Computed values

1. A15 Mo3Ir, ε_[111] = -2%, uniaxial: HSE12 volume 15.0 Å³ per atom
2. SrYAl2Ga2 [Imm2]: r²SCAN+D3(BJ) volume 20.7 Å³ per atom
3. VNO [P21/c]: MS0 mean electron mass 1.46 electron masses
4. NbAsS [Immm], uniaxial [001] strain of +3%, laterally clamped: DFT-HSE06 density of states within about 0.2 eV of the Fermi level 0.585 states/eV per atom, energy relative to the unstrained cell 10.66 meV/atom, uniaxial stress, positive in tension 6.645 GPa
5. ScGe2NbO8 [I-4m2]: DFT-PBEsol elastic constant C13 141.8 GPa, elastic constant C33 447.4 GPa, elastic constant C44 84.50 GPa, Poisson's ratio (Hill average) 0.320, longitudinal speed of sound in a polycrystal 7.922 km/s, transverse speed of sound in a polycrystal 4.080 km/s
6. MgIrP [P-6m2]: DFT-r2SCAN resistivity times mean free path, ρλ (along c) 15.91 10⁻¹⁶ Ω m²
7. Ca2VO4 [I4/mmm], using the Sr2VO4 cell parameters: TM net moment 0.14 μB per atom
8. Y2Se3 [P-3m1]: DFT-PBEsol static permittivity 22.7
9. MgSnBr6 [R-3], (0001) biaxial strain, ε = -1.5%: DFT-r2SCAN (remark: without LO-TO splitting) top optical phonon 223 cm⁻¹
10. TiSn [P63/mmc], using the TiGe cell parameters: DFT-r2SCAN mean distance to the nearest neighbour 2.620 Å, mean distance from the Sn site to its 6 nearest neighbours 2.620 Å
11. TiTaNbMo3 [Cmm2]: HSE03 density of states within about 0.2 eV of the Fermi level 0.802 states/eV per atom
12. IrRhP2S2 [P21]: WC (remark: doubtful: it includes the strain energy of another functional's geometry) energy of mixing from IrPS and RhPS in the P213 structure -0.525 meV/atom
13. BaAg2Ga2 [I4/mmm]: DFT-PBEsol volume 22.6 Å³ per atom
14. Zn3Cd2In2S8 [F222]: PET-OMAD-S (machine-learned potential) volume 22.6 Å³ per atom
15. Fe5Ga [C2/m], uniaxial [010] strain of +2.4%, laterally clamped: DFT (LDA) density of states within about 0.2 eV of the Fermi level 0.619 states/eV per atom, spin polarisation near the Fermi level -1.85 %, largest spin moment on one atom 2.339 μB
16. BaPbNb2N2O4 [I4mm]: LAK hole mass (harmonic mean over directions) 0.716 m_e
17. ScGaAl2N4 [P3m1]: r²SCAN+D3(BJ)-ATM calculated smallest direct gap 3.556 eV
18. K2GaCl5 [I4mm]: BLYP (remark: doubtful) hole mass (harmonic mean over directions) 2.916 m_e
19. zinc-blende GaN [F-43m]: DFT-r2SCAN lattice constant a 4.506 Å, density 6.078 g/cm³, mean distance to the nearest neighbour 1.951 Å, shortest distance from Ga to its first shell of neighbours 1.951 Å, longest distance from Ga to its first shell of neighbours 1.951 Å [experiment: a = 4.52 Å (3C, 298 K), density = 6.095 g/cm³ (zincblende)]
20. Si3Ge2Sn [I-4m2], +2.4% uniaxial strain along [001], other dimensions held: rSCAN calculated smallest direct gap 0.474 eV
21. HfTiSn [I4mm]: DFT-r2SCAN energy of formation -0.32 eV per atom
22. InGa3N4 [P-4m2]: PET-MAD-S 1.6 (machine-learned potential) mean lattice thermal conductivity at 300 K 87.94 W/(m K), lattice thermal conductivity across the c axis at 300 K 101.0 W/(m K), lattice thermal conductivity along the c axis at 300 K 61.74 W/(m K), mean lattice thermal conductivity at 300 K with a single isotope of each element 100.8 W/(m K) [experiment: In0.25Ga0.75N (alloy, P63mc): thermal conductivity = 2.8 W/(m K) (film, 608 nm, 295 K, time-domain thermoreflectance)]
23. CsRb2Bi3Te2SSe3 [Cm]: PET-OMat-S (machine-learned potential) energy of formation -0.70 eV per atom
24. Mg2Hg2Te3Se [Fmm2]: B3LYP+SOC calculated band gap 1.24 eV
25. MgCd2Zn2Te5 [I-4m2]: r²SCAN+SOC hole mass (harmonic mean over directions) 0.244 m_e
26. Mg3ZnSe4 [R-3m]: BLYP volume 21.5 Å³ per atom
27. In2AlP2Sb [P-3m1]: MS0 density of states within about 0.2 eV of the Fermi level 0.353 states/eV per atom
28. W3S8O [Cmmm]: DFT-r2SCAN density of states within about 0.4 eV of the Fermi level 0.462 states/eV per atom, highest zone-centre vibration of the computed cell 503.4 cm⁻¹
29. GaAlN2 [R3m], (0001) biaxial strain, ε = +2%: PET-OMat-S (machine-learned potential) mean lattice thermal conductivity at 300 K 95.60 W/(m K), lattice thermal conductivity across the c axis at 300 K 105.0 W/(m K), lattice thermal conductivity along the c axis at 300 K 76.90 W/(m K), mean lattice thermal conductivity at 300 K with a single isotope of each element 100.8 W/(m K)
30. Hf2InN [R-3m]: DFT-PBEsol lowest optical phonon at the zone centre (negative if imaginary) 83.41 cm⁻¹
31. GaAl2NP2 [Cm]: revTPSS hole mass (harmonic mean over directions) 0.472 m_e
32. MgZnO2 [I41/amd], using the MgNiO2 cell parameters: DFT-HSE06 calculated band gap 4.03 eV [experiment: Mg0.5Zn0.5O (alloy): band gap = 4.5 eV (film, metastable solid solution)]